With DFT (PBEsol), we obtain for monoclinic ordered Si0.5Ge2.5N4 [Pm] (+1.5% biaxial strain parallel to (001)) a theoretical bandgap energy of 2.31 eV.
With PBE+D3(BJ), we obtain for NaSbTe2 [R-3m] (+3.6% uniaxial strain along [0001], other dimensions held) a theoretical bandgap energy of 0.74 eV. As measured, unstrained NaSbTe2 (alloy, Fm-3m) has a band gap of 0.47 eV.